DFT results

We ran rVV10 on GeCl2 (space group P212121) and found that its lattice constant b is 6.625 Å, its lattice constant c is 8.217 Å and its density is 2.941 g/cm³.

When H₂HgF₄ (space group C2/m) (pressure: 3 GPa) is calculated with HSE06+D3 (remark: doubtful: two programs disagree under rVV10), the lattice constant b is 4.217 Å, the lattice constant c is 3.724 Å, the mean distance to the nearest neighbour is 1.266 Å, the shortest distance from Hg to its first shell of neighbours is 2.213 Å, the longest distance from Hg to its first shell of neighbours is 2.213 Å and the change in volume is -10.50 %.

When alpha-oxygen (O) (pressure: 1.5 GPa) is calculated with rVV10 (remark: doubtful), the lattice constant b is 4.986 Å, the mean distance to the nearest neighbour is 1.226 Å, the shortest distance from O to its first shell of neighbours is 1.226 Å, the longest distance from O to its first shell of neighbours is 1.226 Å and the change in volume is -14.67 %.

When BiNO₂F₆ (space group Cmmm) (pressure: 1.5 GPa) is calculated with HSE06+D3, the lattice constant b is 6.879 Å, the lattice constant c is 5.706 Å, the density is 4.510 g/cm³, the mean distance to the nearest neighbour is 1.729 Å, the shortest distance from Bi to its first shell of neighbours is 1.980 Å and the longest distance from Bi to its first shell of neighbours is 1.997 Å.

Experimentally, C4N6 (Cmce) has a = 6.675, b = 9.034, c = 9.428 Å (150 K, diffraction, on the paper's own axes). We ran r2SCAN+D3(BJ) on C₄N₆ (space group Cmce) and found that its lattice constant b is 8.776 Å, its lattice constant c is 9.505 Å, its density is 1.613 g/cm³, its mean distance to the nearest neighbour is 1.251 Å, its shortest distance from C to its first shell of neighbours is 1.151 Å and its longest distance from C to its first shell of neighbours is 1.428 Å.

We ran PBEsol on InSb₂S (space group P1̄) (remark: doubtful) and found that its lattice constant b is 6.899 Å.

In experiments on CH5NO2 (Pc), a = 3.775, b = 4.674, c = 9.095 Å (single crystal, 200 K, single-crystal X-ray diffraction, on the paper's own axes). When CH₅NO₂ (space group Pc) is calculated with r2SCAN+D3(BJ), the lattice constant b is 4.657 Å, the lattice constant c is 9.029 Å, the density is 1.379 g/cm³, the mean distance to the nearest neighbour is 1.100 Å, the β of the conventional cell is 90.38 ° and the shortest distance from C to its first shell of neighbours is 1.107 Å.

We ran PBEsol on ZnV2O6 (space group C2) (+0.75% biaxial strain in the (100) plane) and found that its lattice constant b is 3.633 Å, its lattice constant c is 6.786 Å, its density is 3.586 g/cm³, its mean distance to the nearest neighbour is 1.736 Å, its shortest distance from O to its first shell of neighbours is 1.652 Å and its longest distance from O to its first shell of neighbours is 1.976 Å.

When RbBeCl₃ (space group Cmc2₁) is calculated with r2SCAN (remark: doubtful: two programs disagree under PBEsol), the lattice constant b is 13.58 Å.

When TeO2 (P41212) is measured, the density is 5.9 g/cm³. We ran r2SCAN on TeO₂ (space group C2) and found that its lattice constant b is 4.660 Å, its lattice constant c is 5.362 Å, its density is 5.550 g/cm³, its mean distance to the nearest neighbour is 1.885 Å, its β of the conventional cell is 95.52 ° and its longest distance from Te to its first shell of neighbours is 1.974 Å.

Experimentally, CaV2O6 (C2/m) has a = 10.063, b = 3.674, c = 7.04 Å (powder, synchrotron X-ray diffraction, on the paper's own axes). We ran PBEsol on CaV₂O₆ (space group C2/m) and found that its lattice constant b is 3.614 Å, its lattice constant c is 7.166 Å, its density is 2.944 g/cm³, its mean distance to the nearest neighbour is 1.772 Å and its β of the conventional cell is 101.3 °.

When WHfTiO6 (space group P1) is calculated with PBEsol, the lattice constant b is 5.662 Å, the lattice constant c is 6.899 Å, the density is 4.426 g/cm³ and the mean distance to the nearest neighbour is 1.840 Å.

We ran PBEsol on Cu₃In₂ (space group C2/m) and found that its lattice constant b is 4.275 Å and its mean distance from the In site to its 12 nearest neighbours is 2.878 Å.

We ran r2SCAN on Au₂Ge₂BiSb (space group Pm) (remark: doubtful: the k-mesh, or the interpolation on it, may be too coarse) and found that its lattice constant b is 4.032 Å, its lattice constant c is 6.748 Å and its β of the conventional cell is 91.64 °.

We ran r2SCAN+D3(BJ) on CuSeO₃ (space group P1̄) (remark: not the ground state) and found that its lattice constant b is 5.416 Å, its lattice constant c is 7.020 Å, its density is 4.598 g/cm³, its mean distance to the nearest neighbour is 1.756 Å, its shortest distance from O to its first shell of neighbours is 1.680 Å and its longest distance from O to its first shell of neighbours is 1.970 Å.

When Mn₅W (space group C2/m) is calculated with PBEsol (remark: doubtful), the lattice constant b is 3.032 Å.

When TlAuI₂ (space group C2/m) (under uniaxial strain of +0.5% in the [001] direction) is calculated with r2SCAN, the lattice constant b is 6.183 Å, the lattice constant c is 6.402 Å, the density is 6.431 g/cm³, the mean distance to the nearest neighbour is 2.732 Å, the shortest distance from I to its first shell of neighbours is 2.576 Å and the longest distance from I to its first shell of neighbours is 2.576 Å.